Simulation summary

SnGeS2Se2 in Pm, sheet, 1 layer / HSE06@PBE / theoretical direct band gap 1.026 eV
3R-MoSSe in R3m, sheet, 3-layer / hybrid DFT (HSE06) / theoretical direct band gap 1.136 eV
HgTe in F-43m, (110) surface, 11.7 Å film / DFT (PBEsol) / theoretical direct band gap 0.322 eV [experimental value: bulk HgTe (F-43m): band gap 0 eV (a semimetal, at an unstated temperature)]
zinc-blende AlP in F-43m, (110) surface, 7.7 Å film / hybrid DFT (HSE06) / theoretical direct band gap 2.540 eV [experimental value: bulk AlP (F-43m): smallest direct gap 3.6 eV (298 K)]